First-principles data

Experiment gives unstrained B2BaO4 (β, R3c) a static permittivity of 6.7 (in the basal plane, constant stress). With r2SCAN meta-GGA, we obtain for β-B$_{2}$BaO$_{4}$ (ε = +2% along [0001], all other strain components zero) a static dielectric constant of 7.9. Measurements on unstrained Mg2O4Ti (spinel, Fd-3m) find a static permittivity of 14 (293 K, at 1 MHz). Calculations on trigonal Mg$_{2}$O$_{4}$Ti (P$\bar{3}$m1, no. 164) (lattice fixed to that of Mg$_{2}$SiO$_{4}$) with GGA-PBEsol yield a static dielectric constant of 8.2. Calculations on RbYbS2 (P63/mmc) with GGA-PBEsol yield a static dielectric constant of 11.8. Calculations on cubic Ag$_{3}$HfKTe$_{4}$ (P$\bar{4}$3m, no. 215) with AM05 yield a static dielectric constant of 6.9. With GGA-PBEsol, we obtain for hexagonal Br$_{2}$IIn (P6$_{3}$/mmc, no. 194) (remark: doubtful: it relaxed to a cell whose proportions differ from the given one's by over 8%) a static dielectric constant of 12.5. Calculations on orthorhombic ordered AlP$_{0.5}$As$_{0.5}$ (Pmn2$_{1}$, no. 31) with GGA-PBEsol yield a static dielectric constant of 11.1. Calculations on cubic ordered Ga$_{0.25}$Al$_{0.75}$P (P$\bar{4}$3m, no. 215) with GGA-PBEsol yield a static dielectric constant of 11.1. Calculations on monoclinic S$_{4}$SrTl$_{2}$Zn$_{2}$ (C2/m, no. 12) with GGA-PBEsol yield a static dielectric constant of 20.8. Calculations on rhombohedral CdSe$_{7}$Zn$_{6}$ (R3m, no. 160) with GGA-PBEsol (remark: doubtful) yield a static dielectric constant of 10.6. With GGA-PBEsol, we obtain for Mg3In2O6 (R3m) a static dielectric constant of 11.5. Calculations on half-Heusler HfPtPb (F-43m) with GGA-PBEsol (remark: doubtful) yield a static dielectric constant of 23.6. Calculations on trigonal Bi$_{2}$O$_{6}$U (P$\bar{3}$m1, no. 164) (biaxial ε$_{∥}$ = +1%, (0001) plane) with r2SCAN meta-GGA yield a static dielectric constant of 47.3. Calculations on MgHfO3 (P4mm) with GGA-PBEsol yield a static dielectric constant of 28.4. Calculations on rhombohedral LiSe$_{2}$Yb (R$\bar{3}$m, no. 166) with GGA-PBEsol yield a static dielectric constant of 18.0. When Hf0.5Ti0.5O2 (phase not stated) is measured, the static permittivity is 34.6 (ceramic, furnace-cooled (low) form). With GGA-PBEsol, we obtain for tetragonal ordered Hf$_{0.5}$Ti$_{0.5}$O$_{2}$ (P$\bar{4}$2$_{1}$m, no. 113) (remark: doubtful) a static dielectric constant of 137.0. With GGA-PBEsol, we obtain for tetragonal C$_{2}$Ca (I4/mmm, no. 139) (biaxial ε$_{∥}$ = -3.6%, (110) plane) a static dielectric constant of 10.7. Experimentally, unstrained La2O3 (P-3m1) has a static permittivity of 30 (approximate). Calculations on hexagonal La$_{2}$O$_{3}$ (P$\bar{3}$m1, no. 164) (biaxial ε$_{∥}$ = -1%, (11$\bar{2}$0) plane) with GGA-PBEsol yield a static dielectric constant of 25.2. With GGA-PBEsol, we obtain for tetragonal O$_{5}$PV (P4$_{2}$/mbc, no. 135) (ε_[001] = +2%, uniaxial) a static dielectric constant of 12.0. With GGA-PBEsol, we obtain for monoclinic AuNaSe$_{2}$Te (C2/c, no. 15) (remark: doubtful) a static dielectric constant of 21.8. Calculations on tetragonal Cs$_{2}$O$_{4}$U (I4/mmm, no. 139) with r2SCAN meta-GGA yield a static dielectric constant of 11.9. Calculations on 2H-CGe (biaxial ε$_{∥}$ = -2.25%, (0001) plane) with GGA-PBEsol yield a static dielectric constant of 10.7. Calculations on InGa2Al2P5 (I-4m2) with GGA-PBEsol (remark: doubtful) yield a static dielectric constant of 12.2. Calculations on CsSrH3 (Pm-3m) with GGA-PBEsol yield a static dielectric constant of 18.2. Calculations on α-O$_{7}$Si$_{2}$Y$_{2}$ (ε = +1% along [001], all other strain components zero) with r2SCAN meta-GGA yield a static dielectric constant of 13.3. Calculations on H-type La$_{2}$O$_{7}$Si$_{2}$ (ε_[010] = -0.75%, uniaxial) with GGA-PBEsol yield a static dielectric constant of 14.9. With GGA-PBEsol, we obtain for MgCd2SSe2 (Cm) (remark: doubtful) a static dielectric constant of 9.2. In the lab, MgS (Fm-3m) shows a static permittivity of 11 (rock salt). With r2SCAN meta-GGA, we obtain for rock-salt MgS (Fm$\bar{3}$m, no. 225) a static dielectric constant of 14.5. With GGA-PBEsol, we obtain for trigonal IrNaS$_{2}$ (P$\bar{3}$m1, no. 164) (remark: doubtful) a static dielectric constant of 12.3. Experiment gives Mg2O7V2 (P-1) a static permittivity of 10.5 (polycrystal, microwave dielectric measurement). Calculations on monoclinic Mg$_{2}$O$_{7}$V$_{2}$ (C2/m, no. 12) with GGA-PBEsol yield a static dielectric constant of 43.5. Calculations on MgIn2Se2Te2 (C2) with GGA-PBEsol (remark: doubtful) yield a static dielectric constant of 11.4. Calculations on trigonal MgS$_{3}$Sr$_{2}$ (P$\bar{3}$m1, no. 164) with GGA-PBEsol yield a static dielectric constant of 13.3. Calculations on tetragonal AlBN$_{2}$ (P$\bar{4}$m2, no. 115) (biaxial ε$_{∥}$ = -3%, (110) plane) with GGA-PBEsol yield a static dielectric constant of 9.4.